CeHI2 (P63/mmc) was studied in r2SCAN-L, where its net spin moment equals 0.25 μ_B/atom.

VK₂Cl₅Br (I4mm) (in the unit cell of Tl₂VCl₅Br) was studied in PBEsol, where its net spin moment equals 0.11 μ_B/atom.

Within PBEsol, MnWCaP₂ (I4̄m2) is found to have a net spin moment of 0.45 μ_B/atom.

Cs2CrClBr5 (I4mm) (+2.4% biaxial strain in the (001) plane) was studied in rev-vdW-DF2+U, where its net spin moment equals 0.30 μ_B/atom.

trirutile-type Ta₂NiO₆ was studied in HSE06, where its net spin moment equals 0.22 μ_B/atom.

OsRbF₆ (R3̄m) was studied in AM05, where its net spin moment equals 0.38 μ_B/atom.

Within r2SCAN+rVV10, PdCoFe₁₀ (C2/m) (+2% uniaxial deformation along [010], cell otherwise fixed) is found to have a net spin moment of 2.50 μ_B/atom.

Within LDA, ZnCu₂CrN (P4/mmm) (biaxially strained by -4.5% in the (001) plane) is found to have a net spin moment of 0.19 μ_B/atom.

AlMn (Pm3̄m) (+1.5% uniaxial deformation along [111], cell otherwise fixed) was studied in WC, where its net spin moment equals 0.94 μ_B/atom.

Ga₂Ag₂Eu (I4/mmm) was studied in r2SCAN, where its net spin moment equals 1.42 μ_B/atom.

Within EV93, Al₂TiLa₃O₉ (P3̄m1) (at 6 gigapascals) is found to have a net spin moment of 0.07 μ_B/atom.

Within HISS, Ag₂Ni₂CoRh (Cm) is found to have a net spin moment of 0.78 μ_B/atom.

Within PBEsol, Co6Sn5Al (Cmmm) (spins ferromagnetic) is found to have a net spin moment of 0.33 μ_B/atom.

Within LDA, Fe₂Na₂OSe₂ (I4/mmm) (AFM ↑↑↓↓) is found to have a net spin moment of 0.00 μ_B/atom.

Within r2SCAN+rVV10, PbVO₂ (R3̄m) is found to have a net spin moment of 0.46 μ_B/atom.

TaFeBa₂O₆ (P4/mmm) was studied in PBEsol (remark: not the ground state), where its net spin moment equals 0.39 μ_B/atom.

MnGeSe₃ (Cmcm) was studied in r2SCAN, where its net spin moment equals 0.68 μ_B/atom.

Within PBEsol+U+SOC, Gd2Rh3Al (R-3m) (at 2.5 GPa) is found to have a net spin moment of 2.36 μ_B/atom.

Within PBEsol, CoFe₄V₄ (I4/mmm) (remark: doubtful: it relaxed to a cell whose proportions differ from the given one's by over 8%) is found to have a net spin moment of 0.16 μ_B/atom.

Hf2SnV2S10 (P-3m1) (on the lattice of Hf2SnV2Se10) was studied in HSEsol, where its net spin moment equals 0.13 μ_B/atom.

Within rVV10, Fe₂CrCSn (P4/mmm) (biaxially strained by -2% in the (001) plane) is found to have a net spin moment of 0.60 μ_B/atom.

RuY₆O₁₂ (R3̄) was studied in PBEsol, where its net spin moment equals 0.11 μ_B/atom.

Within LDA (VWN), SnCuU (P6₃/mmc) (biaxially strained by +3% in the (0001) plane) is found to have a net spin moment of 0.83 μ_B/atom.

Within optPBE-vdW, Bi₂FeCoO₈ (Cmmm) (biaxially strained by +1.5% in the (100) plane) (remark: doubtful: the result may owe much to the strain of another method's geometry) is found to have a net spin moment of 0.35 μ_B/atom.

isoferroplatinum (Pt₃Fe) was studied in MVS (remark: not the ground state), where its net spin moment equals 1.27 μ_B/atom. In the lab, Fe0.25Pt0.75 (alloy, Fm-3m) shows a saturation moment per atom of 0.94 μB (4.2 K, magnetization).

1T-VTe₂ ((0001) plane strained biaxially by +3%, remaining dimensions unchanged) was studied in LDA+SOC, where its net spin moment equals 0.27 μ_B/atom.

Within r2SCAN, K₂H₄FeS₂O₁₀ (P1̄) is found to have a net spin moment of 0.21 μ_B/atom.

Within HISS, TiMnAgSe₄ (C2/m) (in the unit cell of AgMnTiS₄) is found to have a net spin moment of 0.00 μ_B/atom.

Within PBEsol, CrCo₂ZnO₆ (R3) (in the unit cell of ZnMn₂CrO₆) is found to have a net spin moment of 0.20 μ_B/atom.

Within HLE17, NiCo₃Ir (Imm2) is found to have a net spin moment of 0.00 μ_B/atom.

Sr8Ir4CoPt3 (R3m) was studied in r2SCAN, where its net spin moment equals 0.14 μ_B/atom.

BiU₂N₂ (I4/mmm) was studied in r2SCAN, where its net spin moment equals 0.64 μ_B/atom.